We ran HISS on CsCl-type NdHg (remark: doubtful: the run may have ended in a false, metastable or unconverged electronic or spin state) and found that its volume per atom is 31.4 Å3/atom. When it is measured, the volume is 26.98 Å³/atom (diffraction).
When Zr3Sn in P6_3/mmc, hexagonal is calculated with MACE-MPA-0 (machine-learned potential), the volume per atom is 22.3 Å3/atom. Experimentally, Zr3Sn (Pm-3n) has a volume of 22.31 Å³/atom (diffraction).